## Fe2BiLaO6 [R3], +2% (0001) biaxial strain
RPBE results
calculated band gap Eg: 0.95 eV
lab value: unstrained Fe2BiLaO6 (orthorhombic perovskite, Pnma): band gap = 2.17 eV (ceramic, UV-Vis-NIR diffuse reflectance)

## GaIn2Se2S, 2D slab, +0.75% uniaxial strain along the shortest lattice vector
DFT (PBEsol) results
a-axis lattice constant: 3.876 angstrom
lattice parameter b: 19.97 angstrom
mean NN distance: 2.515 angstrom
out-of-plane distance between the outermost atoms: 5.243 angstrom
minimum first-shell distance around In: 2.547 angstrom
distance from In to its farthest first-shell neighbor: 2.765 angstrom